compound; symmetry; system; functional; remark; result; expt.
InOBr; Pmmn, orthorhombic; +3% uniaxial strain parallel to [010]; PBE+D3(BJ); -; "lattice parameter along the a axis 3.628 Å; lattice constant b 4.220 Å; c lattice constant 8.604 Å; theoretical density 5.312 g/cm³; mean NN distance 2.362 Å; shortest center-to-vertex distance in the In coordination polyhedron 2.201 Å"; InOBr (Pmmn): a = 3.611 Å (quoted from ICSD 24059, on the paper's own axes)
In3GaSe4; P3m1, trigonal; -; PBE+D3(BJ); -; formation enthalpy -0.5 eV per atom; -
NiSi2; I4/mcm; +0.8% biaxial strain in the (001) plane; PBEsol; -; out-of-plane strain normal to (001) -0.456 %; -
3C-SiC; F-43m; -; HSE06; -; calculated band gap Eg 2.3 eV; band gap 2.23 eV (3C, 300 K)
Cu2Te; Fm-3m, cubic; -; AM05; doubtful: the gap is so narrow that the bands may be crossed or inverted; calculated minimum direct band gap 0.045 eV; -
VNbC2; R-3m, rhombohedral; -; WC; -; average DOS within approximately ±0.4 eV of the Fermi level 0.453 states/eV per atom; -
Hf2N2O; C2/c, monoclinic; -; r2SCAN; -; "lattice parameter along the a axis 9.515 Å; lattice constant b 5.383 Å; c lattice constant 5.715 Å; theoretical density 10.77 g/cm³; mean NN distance 2.077 Å; conventional unit cell angle β 122.3 degrees"; -
cubic BaTiO3; Pm-3m, cubic; -; rigid-ion Morse (force field); -; volume per atom 13 Å³/atom; volume 12.87 Å³/atom (diffraction)
ZrNb7N8; C2/m, monoclinic; -; PBE; -; formation enthalpy -1.1 eV per atom; -
SrFe2Si9; C2/c; -; PBE; -; maximum site-projected spin moment 0.000 μB; -
Na4CdTl3; P-4m2, tetragonal; -; PBE; doubtful; average DOS within approximately ±0.2 eV of the Fermi level 0.284 states/eV per atom; -
SrPbO3; Imma, orthorhombic; -; vdW-DF-cx; doubtful: it includes the strain energy of another functional's geometry; relative energy E_rel (reference: Cmcm structure) 20.13 meV per atom; -